GGA-PBEsol run on TaSrSe2 in P-6m2 finished: V/N = 25.6 Å^3/atom
GGA-PBE run on RuCo3 in R-3m finished: D(E) averaged from about 0.2 eV below to about 0.2 eV above E_F = 1.345 states/eV per atom, average Fermi velocity = 3.026 10⁵ m/s, spin polarization near the Fermi level = -34.79 %, largest single-site spin moment (m_max) = 1.694 Bohr magnetons
GGA-PBE run on LiMoP2O8 in #14, -1.5% uniaxial strain along [100] finished: lattice parameter along the a axis = 4.996 Å, length of lattice vector b = 8.397 Å, c = 8.100 Å, ρ = 3.273 g/cm3, nearest-neighbor distance averaged over all atoms = 1.591 Å, distance from oxygen to the closest atom in its first coordination shell = 1.481 Å
GGA-PBEsol run on ordered Zr0.25Ti0.75Si2 in #25 finished: heat of formation = -0.69 eV atom⁻¹
RPBE run on FeCoB2 in #31 finished: net spin moment = 0.27 μB/atom
LAK run on PtPb4 in #125 finished: D(E) averaged from about 0.2 eV below to about 0.2 eV above E_F = 0.466 states/eV per atom
PET-OMat-S (machine-learned potential) run on ordered AlP0.75As0.25 in #8 finished: Debye temperature derived from elastic moduli = 487.1 K
GGA-PBEsol run on AgAlPt3O8 in #160, -1% biaxial strain in the (0001) plane finished: V/N = 11.6 Å^3/atom
PET-OMAD-S (machine-learned potential) run on Mo2N in R-3m finished: V/N = 11.6 Å^3/atom; vs lab value: Mo2N (I41/amd): volume = 11.76 Å³/atom (diffraction)
GGA-PBE run on Al in #139 finished: D(E) averaged from about 0.4 eV below to about 0.4 eV above E_F = 0.392 states/eV per atom
WC run on In4NPAs2 in #111 (remark: doubtful) finished: D(E) averaged from about 0.2 eV below to about 0.2 eV above E_F = 0.078 states/eV per atom
mBJ run on ordered Cs0.75Li0.25Ge in #62 finished: calculated band gap E_g = 1.43 eV
GGA-PBEsol run on InNaO in #123 finished: heat of formation = -0.95 eV atom⁻¹
PBE+D3(BJ) run on ordered MoSe0.75Te1.25 in #6 finished: D(E) averaged from about 0.4 eV below to about 0.4 eV above E_F = 0.344 states/eV per atom
GGA-PBE run on TaNbC2 in P-6, at 7.5 GPa finished: change in cell volume = -2.970 %
PET-MAD-S 1.6 (machine-learned potential) run on ordered Ta0.5Nb0.5P2 in #8, +3.6% uniaxial strain along [100] finished: strain-induced change in total energy = 15.48 meV per atom, uniaxial tensile stress (negative in compression) = 8.409 GPa
PBE0 run on ordered Cd0.5Hg0.5Se in #115 finished: calculated minimum direct band gap = 1.030 eV
r²SCAN run on Ti3VB4 in #6, +2% biaxial strain in the (001) plane finished: D(E) averaged from about 0.2 eV below to about 0.2 eV above E_F = 0.485 states/eV per atom
GGA-PBE run on MnRuCo2Pt2Ni2 in #123, -3.6% biaxial strain in the (001) plane finished: lattice parameter along the a axis = 3.644 Å, c = 15.06 Å, ρ = 12.98 g/cm3, nearest-neighbor distance averaged over all atoms = 2.527 Å, distance from ruthenium to the closest atom in its first coordination shell = 2.474 Å, maximum distance from Ru to its first-shell neighbors = 2.760 Å
PBE+D3(BJ) run on ordered MoTe0.5S1.5 in #8, +2% uniaxial strain along [001] finished: electron effective mass = 0.61 m0
PET-OMAD-S (machine-learned potential) run on TlAlF4 in #123, -1.5% uniaxial strain along [001] finished: V/N = 13.9 Å^3/atom; vs lab value: unstrained TlAlF4 (P4/mmm): volume = 14.23 Å³/atom (diffraction)
GGA-PBEsol run on normal spinel Mg2TiO4, on the lattice of Fe2TiO4 finished: nearest-neighbor distance averaged over all atoms = 1.909 Å, average of the 6 shortest interatomic distances from the Mg site = 2.086 Å
GGA-PBE run on ordered Mg0.5Cd0.5S0.5Te0.5 in #160, +1% biaxial strain in the (11-20) plane, other dimensions held finished: nearest-neighbor distance averaged over all atoms = 2.642 Å, distance from tellurium to the closest atom in its first coordination shell = 2.800 Å, maximum distance from Te to its first-shell neighbors = 2.849 Å
GGA-PBE run on PtSi in #198 finished: D(E) averaged from about 0.2 eV below to about 0.2 eV above E_F = 0.240 states/eV per atom